First-principles data

According to PBE+D3(BJ), a neutral S interstitial in PtSSe [P-3m1] (24-atom cell, from the pure elements) has a formation enthalpy of 2.59 eV.
According to GGA-PBE, a (11-20)-oriented trigonal ordered InP0.5As0.5 surface [P3m1, no. 156] (6.4 Å film) has an ionization energy of 5.32 eV.
According to AM05, Mo substituting for Nb in TaNbO5 [Pm] (1 in 4) (remark: doubtful: the moment doesn't fit the electron count, so bands are partly filled on this k-mesh) has a net μ_spin per cell of 0.770 μ_B and a maximum local spin moment of 0.539 μ_B.
At the r²SCAN level, orthorhombic Ga3Sc2Y2N7 [Imm2, no. 44] shows an average electronic part of the relative permittivity of 8.742 and an orientationally averaged refractive index in the long-wavelength limit of 2.957.
According to HSEsol, a neutral Sb vacancy in AlSb [F-43m] (32-atom cell) (remark: doubtful) has a calculated largest eigenvalue gap in the neighborhood of the Fermi level of 0.817 eV, a net μ_spin per cell of 0.500 μ_B and a maximum local spin moment of 0.024 μ_B. In the lab, undoped AlSb (F-43m) shows a band gap of 1.6 eV.
At the SevenNet-0 (machine-learned potential) level, Ti4N4SO [Cm] shows a ΔH_f of -1.57 eV/atom.
According to GGA-PBEsol, rhombohedral ordered AlP0.75As0.25 [R3m, no. 160] has a polycrystalline transverse sound velocity of 4.028 km s⁻¹ and a Debye temperature Θ_D from the average sound velocity of 483.6 K.
At the GGA-PBEsol level, Ge substituting for As in wurtzite AlAs [P63mc] (1 in 24) shows a cell length a of 4.005 Å, a c lattice constant of 6.588 Å, a doped-site bond distance d_avg, averaged over the 4 nearest neighbours of 2.437 Å and a ΔV_atom/V_atom of 0.215 %.
According to GGA-PBEsol, tetragonal CoFeLi2P2 [P-4m2, no. 115] has a near-Fermi-level density of states (DOS, window half-width ≈ 0.4 eV) of 0.316 states/eV per atom.
According to r²SCAN, orthorhombic NiPdGeSi [Pmm2, no. 25] (remark: doubtful: it includes the strain energy of another functional's geometry) has a ΔH_f of -0.27 eV/atom.
According to LDA, hexagonal MoSeTe [P6_3mc, no. 186] has a ΔH_f of -0.42 eV/atom.
At the SevenNet-0 (machine-learned potential) level, rhombohedral HgCdSSe [R3m, no. 160] shows a V/N of 28.4 Å3/atom.
According to r²SCAN, orthorhombic Ga3AlP3As [Amm2, no. 38] (remark: doubtful: it includes the strain energy of another functional's geometry) has a ΔH_f of -0.55 eV/atom.
According to PBE0@PBE, monoclinic Sn2Ge2Se3Te [Pm, no. 6] has a calculated minimum direct band gap of 1.438 eV.
According to LDA, a (11-20)-oriented trigonal Ge3C surface [P3m1, no. 156] (8.9 Å film) has an ionization energy of 4.83 eV.
At the rev-vdW-DF2 level, triclinic SnZnCu2SeS3 [P1, no. 1] shows a calculated band-gap energy of 0.00 eV.
According to LDA, Mn2AlB2 MAB phase [Cmmm] has a near-Fermi-level density of states (DOS, window half-width ≈ 0.4 eV) of 0.683 states/eV per atom, a near-E_F spin polarization of 4.36 % and a maximum local spin moment of 0.117 μ_B. When it is measured, the ordered moment is 0.71 μB (for Mn, 1.6 K, neutron powder diffraction).
According to EAM (force field), orthorhombic Cu3AgPt2 [Amm2, no. 38] has a V/N of 13.3 Å3/atom.
According to HSE06@PBE, a (11-20)-oriented rhombohedral Ca2NI surface [R-3m, no. 166] (7.5 Å film) has an ionization energy of 4.11 eV.
According to LDA, a (010)-oriented monoclinic Ge2Sb2Te5 surface [Cm, no. 8] (12.0 Å film) (remark: doubtful: it includes the strain energy of another functional's geometry) has a γ_surf of 0.26 J/m^2.
At the rev-vdW-DF2 level, a sheet of TiMoTe4 [Pmn21] (2 layers) shows a near-Fermi-level density of states (DOS, window half-width ≈ 0.2 eV) of 0.649 states/eV per atom.
According to rev-vdW-DF2, neutral interstitial Zr (Zr_i) in monoclinic ZrHf2S4Se2 [C2/m, no. 12] (27-atom cell) has a calculated largest eigenvalue gap in the neighborhood of the Fermi level of 0.328 eV and a calculated energy gap between occupied and unoccupied states of 0.000 eV.
According to GGA-PBE, a neutral Si-on-Ni antisite in RuNiSi4 [P4/mmm] (24-atom cell) has a near-Fermi-level density of states (DOS, window half-width ≈ 0.4 eV) of 0.281 states/eV per atom.
According to GGA-PBEsol, TaNbN2 [Pmm2] has a ΔH_f of -1.37 eV/atom.
According to GGA-PBEsol, a (100)-oriented orthorhombic WTi surface [Cmmm, no. 65] (9.4 Å film) has a work function φ of 3.90 eV.
At the GGA-PBE level, a neutral N vacancy in WN [P3m1] (under +1% of biaxial strain in the (0001) plane, 36-atom cell, W-rich) (remark: doubtful: it includes the strain energy of another functional's geometry) shows a formation enthalpy of -0.72 eV.
At the LDA level, C on the N site (C_N) (site 6 of 6) in monoclinic Al5GaN6 [Cm, no. 8] (8.33% C) (remark: doubtful: the moment doesn't fit the electron count, so bands are partly filled on this k-mesh) shows a net μ_spin per cell of 0.783 μ_B and a maximum local spin moment of 0.428 μ_B.
At the r²SCAN level, a neutral H interstitial defect (H_i) in orthorhombic TiSi [Cmmm, no. 65] (32-atom cell) shows a near-Fermi-level density of states (DOS, window half-width ≈ 0.4 eV) of 0.519 states/eV per atom.
At the MACE-MPA-0 (machine-learned potential) level, the (100) surface of In2Al3P5 [Imm2] (4.0 Å film) shows a γ_surf of 0.61 J/m^2.
At the PBE+D3(BJ) level, Ag on the Cd site (Ag_Cd) in tetragonal ordered Cd0.5Hg0.5Br2 [P-4m2, no. 115] (under +2% of biaxial strain in the (001) plane, 1 in 4) shows a substitution energy E_sub of 2.52 eV.
According to PBE+D3(BJ), a sheet of In2SeS [Cm] (1 layer) has a calculated minimum direct band gap of 2.108 eV.
At the PBE+D3(BJ) level, a neutral Nb-on-Mo antisite in NbMoS2Se2 [P-6m2] (24-atom cell, from the pure elements) shows a formation enthalpy of -0.33 eV.